crystal & symmetry & case & experimental value & theory & remark & result \\
\hline
BaCuZnGe$_2$ & I$\bar{4}$m2, #119 & - & - & HSE06 & - & elastic constant C33 106.4 GPa; elastic constant C44 58.62 GPa; Poisson's ratio (Hill average) 0.206; longitudinal speed of sound in a polycrystal 4.358 km/s; transverse speed of sound in a polycrystal 2.650 km/s; elastic Debye temperature 316.1 K \\
TiRuRhB & F$\bar{4}$3m, #216 & - & - & r2SCAN & - & density of states within about 0.2 eV of the Fermi level 0.112 states/eV per atom; shear modulus (Hill average) 97.69 GPa; Young's modulus (Hill average) 261.0 GPa; elastic constant C11 444.9 GPa; elastic constant C12 175.6 GPa; elastic constant C44 78.63 GPa \\
Sc$_3$CoPb$_3$Ge$_2$ & P$\bar{6}$2m, #189 & - & - & PET-OMat-S (machine-learned potential) & - & lowest optical phonon at the zone centre (negative if imaginary) -29.46 cm⁻¹ \\
D022 VAl3 & I4/mmm & +1% biaxial strain in the (110) plane & - & WC & - & volume 15 Å³ per atom \\
Ga2Al2NP3 & P3m1 & +1.5% uniaxial strain along [0001] & - & GFN1-xTB (tight binding) & - & energy relative to the unstrained cell 1.709 meV/atom; uniaxial stress, positive in tension 1.827 GPa \\
KAsHf$_2$O$_6$ & Amm2, #38 & at 6 GPa & - & WC & - & hole mass (harmonic mean over directions) 1.786 m_e \\
TbPtAs & F$\bar{4}$3m, #216 & - & - & PBEsol & - & volume 21 Å³ per atom \\
VMo$_3$B$_4$ & Cmc2$_1$, #36 & Cmc21 order with 50% unlike pairs & - & r2SCAN-L & doubtful: it includes the strain energy of another functional's geometry & energy of formation -0.5 eV per atom \\
MnCo2Al3 & I4/mmm & - & - & r2SCAN & doubtful & bulk modulus 107 GPa \\
Ba$_3$SrGe$_2$O$_6$ & P$\bar{3}$m1, #164 & - & - & HSE06 & - & density 5.508 g/cm³; mean distance to the nearest neighbour 2.144 Å; lattice constant a 6.067 Å; lattice constant c 7.007 Å; mean distance from the Ge site to its 3 nearest neighbours 1.839 Å \\
C$_5$H$_4$N$_2$O$_3$S$_2$ & P$\bar{1}$, #2 & - & volume 11.38 Å³/atom (293 K, diffraction) & r2SCAN+rVV10 & - & volume 11 Å³ per atom \\
Cu$_2$SiSe$_3$ & Cc, #9 & - & - & PBEsol & doubtful: the gap is so narrow that the bands may be inverted & mean electron mass 0.06 electron masses \\